Calculated properties

ZnPd2Ca2 (space group Immm, no. 71), +5.4% shear strain between [010] and [100] by DFT (PBEsol) => density of states within about 0.2 eV of the Fermi level 0.410 states/eV per atom, energy relative to the unstrained cell 7.203 meV/atom, shear stress 2.179 GPa
PdFeHf2P2 (space group P-4m2, no. 115) by DFT (PBEsol) (remark: without LO-TO splitting) => highest zone-center phonon frequency 324 cm⁻¹
Ga2O3 (space group C2/m, no. 12) by DFT (r2SCAN) (remark: doubtful) => hole mass (harmonic mean over directions) 2.144 m_e
ferberite (WFeO4) (space group P2/c, no. 13), +2.25% biaxial strain in the (001) plane, other dimensions held by DFT (r2SCAN) => density of states within about 0.4 eV of the Fermi level 0.386 states/eV per atom, spin polarisation near the Fermi level -99.40 %, largest spin moment on one atom 3.702 μB, energy relative to the unstrained cell 10.99 meV/atom, mean in-plane stress, positive in tension 7.280 GPa [measured: WFeO4 (P2/c): ordered moment = 4.75 μB (for Fe, at 30 K, by neutron diffraction, on a powder)]